Cs₃SeO₄H (No. 215) / r²SCAN / atomic volume 25.4 Å³ per atom
MgGaTlSe₂Te₂ (No. 5) / HSE06 / lowest zone-centre optic mode frequency (negative when imaginary) 52.65 1/cm
RbCdClBr₂ (No. 11), +0.75% (001) biaxial strain / LDA / atomic volume 29.8 Å³ per atom
Ti₄NiGaC₂ (No. 187) / MACE-MPA-0 (machine-learned potential) / elastic stiffness coefficient c44 28.81 GPa / Poisson's ratio (Voigt–Reuss–Hill average) 0.343 / longitudinal acoustic velocity (polycrystalline average) 6.220 km/s / vt (polycrystal) 3.041 km/s / Debye characteristic temperature from elastic data 432.1 K
CuO (No. 131), uniaxial strain ∥ [100]: -2.4%, transverse dimensions constant / WC (remark: without LO-TO splitting) / highest Γ-point phonon frequency 560 1/cm [measured: unstrained CuO (monoclinic (tenorite), C2/c): highest zone-centre phonon = 625 cm⁻¹ (powder, 300 K, Raman spectroscopy)]
Cu2InAlSe4 (I-4) / PET-OMAD-S (machine-learned potential) (remark: without LO-TO splitting) / highest Γ-point phonon frequency 334 1/cm
Ta2Nb (I4/mmm) / PET-MAD-S 1.6 (machine-learned potential) / formation enthalpy 0.00 eV/atom
Ta₂NbPd₆Al₃ (No. 65) / r²SCAN / mean nearest-neighbour (NN) distance of tantalum for a coordination number of 12 2.875 Å